At the HSE06+D3 level, C5H4N2O2 [P21/m] (-2% uniaxial strain along [010]) shows a volume per atom of 9.7 Å³ per atom. When unstrained C5H4N2O2 (P21/m) is measured, the volume is 10.17 Å³/atom (293 K, diffraction).
According to MACE-MPA-0 (machine-learned potential), YLiO2 [P63/mmc] has a Voigt–Reuss–Hill shear modulus of 23.01 GPa, a polycrystalline Young's modulus (Hill) of 63.73 GPa, a c11 of 168.0 GPa, a c12 of 50.94 GPa, a c13 of 44.82 GPa and a c33 of 218.2 GPa.
According to PBEsol, orthorhombic Pd2Ag2Sn3 [#38] has a heat of formation of -0.15 eV per atom.
According to AM05, tetragonal SrSc4Ga5 [#123] (remark: doubtful) has a near-Fermi-level density of states (DOS, window half-width ≈ 0.2 eV) of 0.522 states/eV per atom.
At the optB88-vdW level, hexagonal TiFePb [#194] (remark: not the ground state; doubtful) shows a total magnetic moment per atom of 0.36 μB per atom.
According to HSE06+D3, trigonal GaSF [#156] (at a pressure of 1 GPa) has a calculated band gap of 4.64 eV.
According to vdW-DF-C09, tetragonal Si5C3 [#115] (at a pressure of 3 GPa) (remark: doubtful) has a near-Fermi-level density of states (DOS, window half-width ≈ 0.2 eV) of 0.233 states/eV per atom.
At the MS2 level, tetragonal Ag3BiSe4 [#121] shows a near-Fermi-level density of states (DOS, window half-width ≈ 0.2 eV) of 0.466 states/eV per atom.
At the vdW-DF-cx level, rhombohedral MnIr2Ga4 [#166] (remark: doubtful: it includes the strain energy of another functional's geometry) shows a heat of formation of -0.35 eV per atom.
At the HSE06+D3(BJ) level, monoclinic ReWS2Se2 [#6] (remark: doubtful: it includes the strain energy of another functional's geometry) shows a heat of formation of -0.59 eV per atom.
At the mTASK level, rhombohedral C3H12AlN [#160] shows an effective mass of electrons of 1.17 mₑ.
According to r²SCAN, Bi5GeS5 [C2/m] has a heat of formation of -0.16 eV per atom.
At the r²SCAN level, orthorhombic Hf3Ta3Si4 [#38] shows a heat of formation of -0.79 eV per atom.
At the r²SCAN level, rhombohedral HfTaV2O6 [#146] (remark: not the ground state) shows a ρ of 8.131 g/cm³, an average nearest-neighbor distance of 2.043 Å, a cell parameter a of 5.259 Å, a lattice constant c of 14.26 Å and an average nearest-neighbor distance at the 6-coordinate Hf site of 2.096 Å.
According to RPA@r2SCAN, rhombohedral LiScTi2O6 [#146] has a heat of formation of -3.23 eV per atom.
At the MACE-MPA-0 (machine-learned potential) level, tetragonal Cu4In3 [#139] shows a c11 of 85.34 GPa, a c12 of 77.27 GPa, a c13 of 60.12 GPa, a c33 of 74.96 GPa and a c44 of -45.63 GPa.
According to PBEsol, MgZnSe2 [P3m1] has a bulk elastic modulus of 55 GPa.
At the PET-OMAD-S (machine-learned potential) level, rhombohedral ordered Mg0.25Cd0.25Zn0.5S [#160] shows a wavenumber of the lowest-lying optical phonon at the Brillouin zone centre (negative if imaginary) of 41.93 cm-1.
According to PET-MAD-S 1.6 (machine-learned potential), rhombohedral KScSeTe [#160] has a Voigt–Reuss–Hill shear modulus of 20.24 GPa, a polycrystalline Young's modulus (Hill) of 49.34 GPa, a c11 of 75.09 GPa, a c12 of 19.03 GPa, a c13 of 19.61 GPa and a c33 of 27.59 GPa.
According to r²SCAN, monoclinic Mn2Au4Ag3 [#12] has an average nearest-neighbor distance at the 12-coordinate Ag site of 2.885 Å.
At the TM level, monoclinic Cu4Al2InBS8 [#5] (biaxial ε∥ = -0.5%, (001) plane) shows a mh* (harmonic average over directions) of 0.878 mₑ.
According to PBEsol, rhombohedral thallium hexafluoroantimonate [#148] has an effective mass of electrons of 0.98 mₑ.
According to PBEsol, monoclinic PdPt6 [#12] has a near-Fermi-level density of states (DOS, window half-width ≈ 0.2 eV) of 1.788 states/eV per atom.
According to PBEsol, ilmenite-type ZnGeO3 [R-3] has a median optical excitation energy of 9.329 eV.
According to PET-OMat-S (machine-learned potential), monoclinic BaCaGeS4 [#11] has a volume per atom of 26.4 Å³ per atom.
According to r2SCAN+rVV10, tetragonal Pd8Li [#139] has a volume per atom of 14.4 Å³ per atom.
At the HSE06 level, orthorhombic ScGeNO2 [#74] (fixed ScTiNO2 cell) shows an average nearest-neighbor distance of 1.982 Å and an average nearest-neighbor distance at the 6-coordinate Ge site of 1.960 Å.
At the HSE06 level, tetragonal yttrium niobate [#115] shows a calculated lowest direct bandgap of 3.470 eV. As measured, YNbO4 (monoclinic fergusonite, C2/c) has a band gap of 4.55 eV (powder, UV-vis diffuse reflectance).
At the r²SCAN level, rhombohedral Pt2Cu3 [#166] shows a ρ of 14.52 g/cm³, an average nearest-neighbor distance of 2.557 Å, a cell parameter a of 2.681 Å, a lattice constant c of 32.02 Å and an average nearest-neighbor distance at the 12-coordinate Pt site of 2.728 Å.
According to PBEsol, Mn3CoNi4 [P4/mmm] (-3% biaxial strain in the (001) plane) has a volume per atom of 10.2 Å³ per atom.
At the r²SCAN level, orthorhombic V3WCN2 [#44] shows a heat of formation of -0.76 eV per atom.
At the PBEsol level, trigonal PdNiIn2Bi [#156] shows a heat of formation of -0.18 eV per atom.